{"compound": "anatase titanium(IV) oxide", "space_group": "I4_1/amd, No. 141", "system": "ε_biax = +3% in the (001) plane", "lab value": "unstrained TiO2 (I41/amd): volume = 12.01 Å³/atom (diffraction)", "method": "r2SCAN", "average volume per atom [Å³ per atom]": 11.6}
{"compound": "half-Heusler TiPtGe", "space_group": "F-43m", "system": "+1.6% biaxial strain in the (001) plane", "method": "PBEsol", "average volume per atom [Å³ per atom]": 17.5}